First-principles data

With mTASK, we obtain for ordered Ga0.25Al0.75As0.75Sb0.25 (space group Cm, no. 8) (-0.5% biaxial strain in the (100) plane) a calculated direct band gap of 2.036 eV.

Calculations on TlLuSSe (space group P-6m2, no. 187) with HSE06 hybrid DFT yield a calculated direct band gap of 2.983 eV.

Experiment gives unstrained CdSe (P63mc) a band gap of 1.74 eV (300 K). Calculations on wurtzite CdSe (space group P63mc) (-1.5% uniaxial strain along [11-20]) with SOGGA yield a calculated direct band gap of 0.531 eV.

Calculations on ZnMgRb2STe2 (space group Cm, no. 8) (on the lattice of K2MgZnSTe2) with HSE06 hybrid DFT yield a calculated direct band gap of 3.164 eV.

Calculations on ordered Cs0.5Rb0.5BrF (space group I4mm, no. 107) with HSE06 hybrid DFT yield a calculated direct band gap of 3.889 eV, a modulus of rigidity (Hill average) of 5.94 GPa, a Young's modulus (Voigt–Reuss–Hill average) of 15.94 GPa, an elastic tensor component C11 of 25.96 GPa, an elastic tensor component C12 of 10.17 GPa and an elastic tensor component C13 of 10.94 GPa.

With evGW0@r²SCAN, we obtain for ordered Ga0.5Al0.25In0.25As0.75Sb0.25 (space group Cm, no. 8) (+2% biaxial strain in the (100) plane) a calculated direct band gap of 0.758 eV.

Calculations on the potassium thorium tin sulfide K2ThSnS4 (space group P2/m, no. 10) with HISS+SOC yield a calculated direct band gap of 2.378 eV and a hole effective mass m_h* harmonically averaged over directions of 0.545 m0.

Calculations on the cesium gold arsenide Cs2AuAs (space group Cmcm, no. 63) with RS-DDH yield a calculated direct band gap of 1.824 eV.

With HISS, we obtain for Na2CsNbO4 (space group I-42m) (-3% biaxial strain in the (001) plane, other dimensions held) a calculated direct band gap of 6.389 eV, a strain-induced change in total energy of 12.97 meV atom⁻¹ and an average in-plane stress (tensile positive) of -4.201 GPa.

In the lab, unstrained GeP (C2/m) shows a band gap of 0.9 eV. Calculations on GeP (space group R3m, no. 160) (on the lattice of SiP) with r²SCAN-L (remark: doubtful: the gap is so narrow that the bands may be crossed or inverted) yield a calculated direct band gap of 1.973 eV.

Calculations on HfTlS2Cl (space group P21/m, no. 11) (-1.5% uniaxial strain along [010]) with MS2 yield a calculated direct band gap of 1.574 eV.

Calculations on the cadmium zinc selenide CdZn2Se3 (space group P3m1, no. 156) (at 1.5 GPa) with r²SCANh yield a calculated direct band gap of 1.976 eV.

Calculations on MgCaBa2C4O12 (space group Pm, no. 6) with HSE06 hybrid DFT yield a calculated direct band gap of 6.671 eV.

Calculations on Ga7AlAs7P (space group R3m) with r²SCANh+SOC yield a calculated direct band gap of 1.564 eV.

Calculations on CsLiMgO2 (space group C2/m) with DD-r²SCANH yield a calculated direct band gap of 6.512 eV.

With HSE06+D3(BJ), we obtain for Au4H4SeS3 (space group Cm) (-2.4% biaxial strain in the (100) plane, other dimensions held) a calculated direct band gap of 2.059 eV.